Calculated properties

Co2TaSi2 (I4/mmm) by SG4 → cell volume per atom 12.4 Å³/atom
Al$_{3}$Ga$_{3}$In$_{2}$As$_{8}$ (P3m1), P3m1 site ordering, fraction of unlike pairs = 30% by r²SCAN → cell volume per atom 24.2 Å³/atom
Cu2MgCl4 (Aem2), at 2 GPa by GGA-PBEsol → cell volume per atom 20.1 Å³/atom
Ti$_{2}$PbBaO$_{6}$ (Amm2), 20 GPa by r²SCAN → cell volume per atom 11.4 Å³/atom
Co$_{10}$TiNb (P312), 1.5 GPa by r²SCAN (remark: doubtful) → cell volume per atom 11.5 Å³/atom
dipotassium hexaiodoplatinate (P4/mnc) by GGA-PBEsol → cell volume per atom 36.3 Å³/atom; vs observed: volume = 37.90 Å³/atom (diffraction)
GeH3BCl5PSi (P21/m), at 1 GPa by PET-OMAD-S+D3(BJ) (machine-learned potential) → cell volume per atom 20.2 Å³/atom
TiMo5Ir2 (P-4m2) by MACE-MPA-0 (machine-learned potential) → cell volume per atom 15.2 Å³/atom
Ni$_{3}$PdB$_{2}$ (Fmm2), +2% uniaxial deformation along [100] by r²SCAN → cell volume per atom 9.5 Å³/atom
Hf$_{4}$CAs (I4$_{1}$md) by SevenNet-0 (machine-learned potential) → cell volume per atom 20.0 Å³/atom
CuGe2As3 (Cc) by MACE-MPA-0 (machine-learned potential) → cell volume per atom 22.5 Å³/atom
Al$_{6}$Nb$_{2}$Ta$_{3}$ (Cmmm) by r²SCAN → cell volume per atom 16.5 Å³/atom
silver aluminium oxide (I-42d) by r2SCAN+rVV10 → cell volume per atom 12.5 Å³/atom; vs observed: AgAlO2 (P63/mmc): volume = 11.09 Å³/atom (diffraction)
cubic barium metatitanate (Pm-3m) by revTPSS → cell volume per atom 12.8 Å³/atom; vs observed: volume = 13.14 Å³/atom (298 K, diffraction)
Al$_{7}$Pd$_{2}$Y$_{3}$ (R-3m), -1% uniaxial deformation along [0001] by r²SCAN → cell volume per atom 18.7 Å³/atom
Li$_{6}$PSe$_{5}$Cl (F-43m) by r²SCAN → cell volume per atom 23.8 Å³/atom
chalcopyrite silver gallium ditelluride by HSE → cell volume per atom 30.8 Å³/atom; vs observed: volume = 29.51 Å³/atom (diffraction)
BiNiRhSrSb (P4/nmm) by PET-OMat-S (machine-learned potential) → cell volume per atom 22.6 Å³/atom
C$_{2}$H$_{6}$Hg (P2$_{1}$/c), 0.5 GPa by HSE06+D3 → cell volume per atom 10.6 Å³/atom
platinum ditelluride (P-3m1), +1% equibiaxial strain in (0001) by revTPSS → cell volume per atom 24.9 Å³/atom; vs observed: unstrained PtTe2 (P-3m1): volume = 24.43 Å³/atom (diffraction)
Sc$_{2}$BaTe$_{4}$O$_{12}$ (P-1) by r²SCAN → cell volume per atom 16.9 Å³/atom
WTa$_{2}$Ge$_{2}$ (P4/mbm) by HSEsol → cell volume per atom 15.7 Å³/atom
La5TlSe4 (I4/m) by r²SCAN → cell volume per atom 29.9 Å³/atom
FeBa$_{2}$O$_{5}$ (I4mm), parallel (FM) spin order by r²SCAN → cell volume per atom 16.3 Å³/atom
HfVO4 (C2/m), +2.4% biaxial strain in the (001) plane by PET-OMat-S (machine-learned potential) → cell volume per atom 13.9 Å³/atom
PbTiBa$_{2}$O$_{6}$ (P4/mmm) by r²SCAN → cell volume per atom 14.3 Å³/atom
AgSr$_{2}$LiP$_{2}$ (P-6m2) by GGA-PBEsol → cell volume per atom 22.2 Å³/atom
elemental tin (Cmcm) by HSE → cell volume per atom 37.9 Å³/atom; vs observed: Sn (I41/amd): volume = 27.06 Å³/atom (298 K, diffraction)
ordered Sn$_{0.5625}$Si$_{0.4375}$ (P3m1) by r²SCAN → cell volume per atom 28.1 Å³/atom
C$_{2}$N$_{2}$Te (Cmce) by rVV10 → cell volume per atom 21.8 Å³/atom
BiScPb$_{2}$O$_{6}$ (R-3), +1.5% uniaxial deformation along [0001] by HSE → cell volume per atom 14.2 Å³/atom
C$_{4}$H$_{9}$NO$_{4}$Se (Pc), 1.5 GPa by PET-MAD-S 1.6+D3(BJ) (machine-learned potential) → cell volume per atom 8.9 Å³/atom